{"formula": "KNCO", "sg": "No. 160", "xc": "DFT (PBEsol)", "ρ [g/cm^3]": 1.707, "mean nearest-neighbour (NN) spacing [Å]": 1.599, "length of lattice vector a [Å]": 4.142, "c [Å]": 15.93, "average of the 6 shortest interatomic distances from the K site [Å]": 2.793}
{"formula": "CsSrI3", "sg": "No. 221", "xc": "AM05", "remark": "doubtful", "hole effective mass (harmonic mean over directions) [m_0]": 1.216}
{"formula": "YInAl2N4", "sg": "No. 123", "case": "in the ScInAl2N4 lattice", "xc": "DFT (PBEsol)", "G_VRH [GPa]": 170.8, "aggregate Young's modulus Y (VRH) [GPa]": 427.4, "stiffness matrix element C11 [GPa]": 520.3, "stiffness matrix element C12 [GPa]": 176.4, "stiffness matrix element C13 [GPa]": 174.1}
{"formula": "beta-Sn", "sg": "I41/amd", "xc": "DFT (PBEsol)", "volume [Å³/atom]": 26.9, "experiment": "volume = 27.05 Å³/atom (diffraction)"}
{"formula": "Al3B5N8", "sg": "No. 25", "xc": "rev-vdW-DF2", "volume [Å³/atom]": 10.3}
{"formula": "TaWCSi", "sg": "R3m", "xc": "rSCAN", "remark": "doubtful: it includes the strain energy of another functional's geometry", "ΔEf [eV atom⁻¹]": -0.12}
{"formula": "LaTeCl", "sg": "No. 186", "xc": "PBE+D3(BJ)", "remark": "doubtful", "birefringence n∥ − n⊥ relative to the optic axis": 0.068}
{"formula": "Nb3WS4Se4", "case": "ultrathin sheet, in-plane uniaxial ε = +3%, ⊥ shortest lattice translation, other dimensions kept constant", "xc": "PET-OMat-S (machine-learned potential)", "strain energy Es [meV atom⁻¹]": 7.561, "uniaxial membrane stress (negative in compression) [N/m]": 2.429}
{"formula": "AsGaSe2Te", "sg": "No. 160", "case": "in the SbGaSe2Te lattice", "xc": "PBE+D3(BJ)", "mean nearest-neighbour (NN) spacing [Å]": 2.727, "average of the 6 shortest interatomic distances from the As site [Å]": 2.769}
{"formula": "alpha-cristobalite-like CO2", "xc": "PET-MAD-S 1.6+D3(BJ) (machine-learned potential)", "volume [Å³/atom]": 7.4, "experiment": "CO2 (Pa-3): volume = 14.82 Å³/atom (150 K, diffraction)"}
{"formula": "In2Sb2S3Te3", "sg": "Cm", "xc": "PET-OMat-S (machine-learned potential)", "softest optical mode frequency at q = 0 (negative if unstable) [1/cm]": -30.80}
{"formula": "ZrGeSi2O8", "sg": "No. 5", "xc": "DFT (PBE)", "ΔEf [eV atom⁻¹]": -2.53}
{"formula": "BiSbSeTe2", "case": "sheet, +2% biaxial strain in its plane", "xc": "RPBE", "remark": "doubtful", "E_vac − E_CBM [eV]": 4.74}
{"formula": "RhCuAl4", "sg": "No. 97", "case": "[001] axis strained uniaxially by +1%", "xc": "PET-OMAD-S (machine-learned potential)", "volume [Å³/atom]": 14.9}
{"formula": "Fe4Pd2PtNi", "sg": "C2/m", "xc": "MACE-MPA-0 (machine-learned potential)", "remark": "without LO-TO splitting", "highest optical phonon frequency at Γ [1/cm]": 247}
{"formula": "HfGa8", "sg": "I4/mmm", "xc": "DFT (PBE)", "ρ [g/cm^3]": 7.434, "mean nearest-neighbour (NN) spacing [Å]": 2.905, "length of lattice vector a [Å]": 9.128, "c [Å]": 3.948, "average of the 12 shortest interatomic distances from the Hf site [Å]": 2.965}